First-principles data

## CuMo3V4 [P4/mmm, tetragonal]
PET-OMat-S (machine-learned potential) results
c44: 32.37 GPa
ν_VRH: 0.379
polycrystalline P-wave velocity: 5.669 km/s
isotropic aggregate VS: 2.503 km/s
elastic-constant Debye temperature TD: 347.9 K

## SiF4 [I-43m]
vdW-DF3-opt2 results
bulk modulus B0: 10 GPa

## K2CP2 [C2/m, monoclinic]
r²SCAN results
computed band-gap energy: 1.84 eV

## Ag3NO3Se [R3c], +1.5% uniaxial strain along [1-100]
PET-MAD-S 1.6 (machine-learned potential) results
average volume per atom: 14.9 Å³ per atom

## scandium niobate [P-4m2, tetragonal]
DD-RSH-CAM results
computed minimum direct energy gap: 4.122 eV
measured: ScNbO4 (monoclinic wolframite-type, P2/c): band gap 4.8 eV (powder, UV-vis diffuse reflectance)

## KGdS2 [R-3m, rhombohedral]
PBEsol+U+SOC results
maximum atom-resolved spin moment: 6.828 μB
maximum on-site orbital magnetic moment (absolute value): 0.007 μB

## discandium carbide [P-3m1, trigonal], at p = 16 GPa
r²SCAN results
lattice constant a: 3.183 Å
unit-cell edge length c: 5.329 Å
density ρ: 3.620 g/cm3
average nearest-neighbor distance: 2.212 Å
minimum distance from C to its nearest neighbors: 2.212 Å
longest C–X distance (X = first-shell neighbor): 2.212 Å

## NiCo2Zr2 [Immm, orthorhombic], ε_biax = +0.8% in the (001) plane
EAM (force field) results
average volume per atom: 15.2 Å³ per atom